Calculated properties

| formula | symmetry | system | method | remark | result | measured |
|---|---|---|---|---|---|---|
| stannite CZTSe | - | -2.4% biaxial strain parallel to (110), zero out-of-plane strain | DFT-PBEsol | - | E(ε) − E(0) 13.59 meV per atom; average in-plane normal stress (+ tensile, − compressive) -4.059 GPa | - |
| In1 N6 Sc5 | C2/m, No. 12 | - | DFT (LDA) | doubtful: it includes the strain energy of another functional's geometry | ΔE_f -1.97 eV atom⁻¹ | - |
| Cr1 Nb1 Se4 | Cmmm, No. 65 | lattice parameters set to CrNbS₄ values | DFT (r2SCAN) | - | DOS within ~0.2 eV of E_F 0.421 states/eV per atom; near-E_F spin polarization 23.81 %; highest spin magnetic moment among all atomic sites 2.516 μB | - |
| TaWN2 | P-6 | - | DFT-PBEsol | - | ΔE_f -0.72 eV atom⁻¹ | - |
| chalcopyrite magnesium silicon nitride | I4̄2d, No. 122 | 7.5 GPa | DFT-PBEsol | - | average volume per atom 10.4 Å³ per atom | - |
| calcium chloride | - | atomically thin sheet | HSE06@PBE | - | calculated E_g^dir 7.745 eV | - |
| cadmium chromium sulfide thiospinel | - | - | DFT-PBEsol | - | average volume per atom 18.7 Å³ per atom | volume 19.05 Å³/atom (diffraction) |
| zincblende gallium nitride | F4̄3m, No. 216 | - | Stillinger-Weber (force field) | doubtful: it includes the strain energy of another functional's geometry | total energy with respect to the P63mc structure -387.8 meV per atom | - |
| Hf1 Mo2 N3 | C2/m, No. 12 | ordered C2/m structure with 50% unlike-atom pairs | PET-MAD-S 1.6 (machine-learned potential) | - | ΔE_f -0.91 eV atom⁻¹ | - |
| ReMoWS9 | P3m1 | - | PET-MAD-S 1.6 (machine-learned potential) | - | average volume per atom 26.3 Å³ per atom | - |
| CdZnSeTe | R3m | -1.2% biaxial strain in the (10-10) plane | Stillinger-Weber (force field) | without LO-TO splitting | highest-frequency Γ mode without LO–TO splitting 301 cm⁻¹ | - |
| TaMo | Cmmm | on the lattice of WMo | DFT-PBE | without LO-TO splitting | highest-frequency Γ mode without LO–TO splitting 241 cm⁻¹ | - |
| tin telluride | F4̄3m, No. 216 | - | rev-vdW-DF2 | - | total energy with respect to the Cmcm structure 309.0 meV per atom | - |
| C1 Mo1 N3 Ta1 V2 | P3m1, No. 156 | ε_biax = +2.4% in the (0001) plane | DFT-PBE | - | out-of-plane strain ε_⊥ for the (0001) orientation -0.968 % | - |
| F12 Pd1 Pt1 Rb4 | R3̄m, No. 166 | - | DFT-PBE | - | volumetric mass density 4.248 g/cm3; ⟨d_NN⟩ 2.213 angstrom; cell parameter a 6.222 angstrom; c lattice constant 30.48 angstrom; ⟨d⟩ from the Rb site to its 12 NNs 3.120 angstrom | - |
| ordered Ge₀.₆₂₅Si₀.₃₇₅ | Cm, No. 8 | ε_biax = +1% in the (001) plane | optB88-vdW | - | average volume per atom 22.9 Å³ per atom | - |